Calculated properties

[GGA-PBE] Ta2TiVO8 in Cm: calculated band gap = 0.00 eV
[HSE06@PBE] In₄GaP₅(100) in Imm2, no. 44, 4.1 Å thick layer: calculated band gap = 2.38 eV; vs observed: bulk Ga0.2In0.8P (alloy, F-43m): band gap = 1.54 eV (single crystal, 300 K, direct, absorption)
[AM05] NaH in Fm-3m: calculated band gap = 3.66 eV
[HSE06@PBE] WSSe in P3m1, no. 156: calculated band gap = 0.89 eV; vs observed: WSSe (P3m1): optical gap = 1.89 eV (film, 1 layer, 4 K, reflectance contrast and photoluminescence)
[PBE0] FeSi-type RuSi(001), 16.6 Å thick layer: calculated band gap = 0.00 eV; vs observed: bulk RuSi (P213): band gap = 0.31 eV (activated resistivity)
[GGA-PBEsol] LiGe in I4₁/amd, no. 141: calculated band gap = 0.00 eV
[HSE03] InGaSe₂ in R3m, no. 160, two-dimensional structure, 4 monolayers: calculated band gap = 1.15 eV
[DFT-LDA] Cd₂AsBr in R3m, no. 160: calculated band gap = 0.00 eV
[GGA-PBE] Cs₂O(112̄0) in R3̄m, no. 166, 4.3 Å thick layer: calculated band gap = 0.74 eV; vs observed: Cs2O (R-3m): band gap = 2.0 eV (n-type)
[PBE0] Mg6Al3BS12 in Pm: calculated band gap = 4.56 eV
[GGA-PBE] MgZn₅O₆ in Cm, no. 8: calculated band gap = 1.09 eV
[PBE+D3] Ag₂GeS₃ in Cmc2₁, no. 36: calculated band gap = 0.36 eV; vs observed: band gap = 1.98 eV (optical absorption edge)